According to HSE06 hybrid DFT, yttrium-site zirconium in YAG (yttrium aluminium garnet) (No. 230) (1 out of 12) has a cell parameter a of 11.98 Å, an average distance from the dopant site to its 8 nearest neighbors of 2.330 Å and a lattice volume change on a per-atom basis of -0.416 %.

According to DFT (PBEsol), Ce2SeF4 (No. 166) has a cell parameter a of 4.092 Å, a cell length c of 22.73 Å, a crystallographic density Dx of 6.577 g cm⁻³, an average nearest-neighbor distance ⟨dNN⟩ of 2.480 Å and a shortest nearest-neighbor distance of 2.371 Å. In experiments on Ce2SeF4 (R-3m), a = 4.144, c = 23.09 Å (X-ray diffraction).

According to r2SCAN meta-GGA, N substituting for O in Rb2In2As2O (C2/m) (1 in 4) has a cell parameter a of 13.14 Å, a unit-cell edge length b of 4.298 Å, a cell length c of 8.128 Å, an average distance from the dopant site to its 2 nearest neighbors of 2.114 Å and a lattice volume change on a per-atom basis of 0.722 %.

At the DFT (PBEsol) level, titanium-site cerium in LiNbO3-type zinc metatitanate (1 out of 8) shows a cell parameter a of 5.122 Å, a cell length c of 13.95 Å, an average distance from the dopant site to its 3 nearest neighbors of 2.151 Å and a lattice volume change on a per-atom basis of 3.726 %.

According to r2SCAN meta-GGA, CaY2Se4 (Imma) has a cell parameter a of 8.293 Å, a unit-cell edge length b of 8.328 Å and a cell length c of 11.49 Å.

According to r2SCAN meta-GGA, Au substituting for Ag (next to 8 Ag, 1 Pd and 3 Pt) in PtPd2Ag6 (C2/m) (4.17% Au) has a cell parameter a of 8.966 Å, a unit-cell edge length b of 4.063 Å, a cell length c of 8.534 Å, an average distance from the dopant site to its 12 nearest neighbors of 2.862 Å and a lattice volume change on a per-atom basis of 0.075 %.

According to r2SCAN meta-GGA, AgCu4 intermetallic (No. 12) has a cell parameter a of 8.273 Å, a unit-cell edge length b of 3.676 Å, a cell length c of 5.852 Å, a crystallographic density Dx of 9.506 g cm⁻³, an average nearest-neighbor distance ⟨dNN⟩ of 2.542 Å and a β angle of the conventional unit cell of 134.7 degrees.

At the r2SCAN+D3(BJ) level, selenium-site chlorine (site 3 of 5) in HfZr2SSe5 (No. 156) (1 out of 20) shows a cell parameter a of 3.742 Å, a cell length c of 18.38 Å, an average distance from the dopant site to its 3 nearest neighbors of 2.669 Å and a lattice volume change on a per-atom basis of -0.719 %.